Simulation summary

Q: What does HSE06@PBE give for an isolated sheet of WS₂ (bilayer, parallel stacking, S over S)?
A: The conduction band minimum below the vacuum level is 3.53 eV.

Task: estimate the PBEsol result for NiPdSeTe (P3m1, #156).
Answer: D(E) averaged from about 0.4 eV below to about 0.4 eV above EF 0.609 states/eV per atom

Q: What does rSCAN give for NbTa₂CN₂ (Amm2, #38)?
A: The D(E) averaged from about 0.4 eV below to about 0.4 eV above EF is 0.233 states/eV per atom.

Q: What does PBEsol give for ordered Mo₀.₅W₀.₅GeSi (Aem2, #39) ((2+2) SL)?
A: The formation energy is -0.30 eV atom⁻¹.

Q: What does HSE06 give for an isolated sheet of SnS₂?
A: The theoretical energy band gap is 2.40 eV.

Task: estimate the HSE06 result for an isolated sheet of MoSeTe (parallel-stacked bilayer, Se on top of Te).
Answer: theoretical energy band gap 1.22 eV

Task: estimate the PBE+D3(BJ) result for WSeS (P6̄m2, #187) ((4+4) SL).
Answer: directionally averaged hole effective mass (harmonic mean) 0.797 m₀

Q: What does r²SCAN+D3(BJ) give for an isolated sheet of InS (bilayer, 180° twist, S above a hollow site)?
A: The ionisation energy is 6.34 eV.

Q: What does PBE give for GaAgSTe (P3m1, #156)?
A: The D(E) averaged from about 0.4 eV below to about 0.4 eV above EF is 0.373 states/eV per atom.

Experimentally, SnSb (Fm-3m) has a volume of 28.79 Å³/atom (diffraction).
Task: estimate the PBEsol result for SnSb (P6/mmm) (1 + 1 superlattice).
Answer: volume per atom 27.4 Å³ per atom

Task: estimate the rev-vdW-DF2 result for an isolated sheet of ZrTe₂.
Answer: D(E) averaged from about 0.2 eV below to about 0.2 eV above EF 0.335 states/eV per atom

Q: What does RPBE give for NiFeSeTe (P3m1, #156) ((3+3) SL)?
A: The D(E) averaged from about 0.4 eV below to about 0.4 eV above EF is 0.968 states/eV per atom, the electron spin polarization in an energy window around EF is -33.61 % and the largest on-site spin moment is 2.392 Bohr magnetons.